Computed values

Crystal & Space group & Case & Functional & Remark & Result & measured \\
\hline
InB3P4 & P-43m & - & HSEsol & - & computed electronic band gap 0.5 eV & - \\
FeCo2CSn & P4/mmm & - & DFT (PBE) & - & lattice constant a 3.839 Å; c lattice constant 3.894 Å; D_calc 8.806 g cm⁻³; average distance from each atom to its closest neighbor 2.084 Å; minimum distance from Fe to its nearest neighbors 1.947 Å; longest Fe–X distance (X = first-shell neighbor) 1.947 Å & - \\
CdZn2S3 & P3m1 & -2.4% biaxial strain in the (0001) plane & DFT (PBE) & - & ε(0) 10 & - \\
1T-titanium(IV) selenide & - & at 6 gigapascals & r2SCAN+D3(BJ) & - & lowest zone-center optical phonon frequency (negative if imaginary) 156.0 cm^-1 & - \\
ZrNi4As2 & P4_2/mnm & - & PW91+SOC & - & D(E) averaged from about 0.4 eV below to about 0.4 eV above EF 0.724 states/eV per atom & - \\
chalcopyrite copper aluminium ditelluride & - & uniaxial [110] strain of +2.4% & SevenNet-l3i5 (machine-learned potential) & - & cell volume per atom 28 Å^3/atom & - \\
Li2ClF & P4/mmm & - & DFT (PBE) & - & lattice constant a 3.374 Å; c lattice constant 4.640 Å; D_calc 2.149 g cm⁻³; average distance from each atom to its closest neighbor 2.320 Å & - \\
InAlO3 & Pm-3m & at 8 gigapascals & DFT (r2SCAN) & - & D(E) averaged from about 0.2 eV below to about 0.2 eV above EF 0.143 states/eV per atom & - \\
Mg2CdSbCl3 & P4/mmm & - & PET-OMAD-S (machine-learned potential) & without LO-TO splitting & highest Γ-point phonon frequency 293 cm^-1 & - \\
BaSrZr2O6 & P4/mmm & at 12 gigapascals & HSE06@PBE & - & computed smallest valence-to-conduction band gap at the same k-point 5.483 eV & - \\
CrSi2-type WAl2 & P6222 & - & SevenNet-0 (machine-learned potential) & doubtful: the cell is unstable against strain in DFT & K0 151 GPa & bulk modulus = 168 GPa (powder X-ray diffraction in a diamond-anvil cell to 31.5 GPa) \\
Ba2Ni4Ge5 & Cmcm & - & DFT (PBE) & - & lattice constant a 10.97 Å; b lattice parameter 6.732 Å; c lattice constant 11.27 Å & - \\
cubic perovskite caesium calcium chloride & Pm-3m & biaxially strained by -3% in the (110) plane & DFT (LDA) & without LO-TO splitting & highest Γ-point phonon frequency 369 cm^-1 & - \\
Zn2ZrTiO6 & C2/m & biaxially strained by +1% in the (001) plane & DFT (PBEsol) & - & me* 1.14 m_0 & - \\
AlCl3 (aluminium trichloride) & C2/m & biaxially strained by -1% in the (001) plane & PBEsol+D3 & - & cell volume per atom 21 Å^3/atom & unstrained AlCl3 (C2/m): volume = 22.09 Å³/atom (diffraction) \\
HfO2 & P42/nmc & - & DFT (PBE) & - & cell volume per atom 11 Å^3/atom & HfO2 (P21/c): volume = 11.53 Å³/atom (diffraction) \\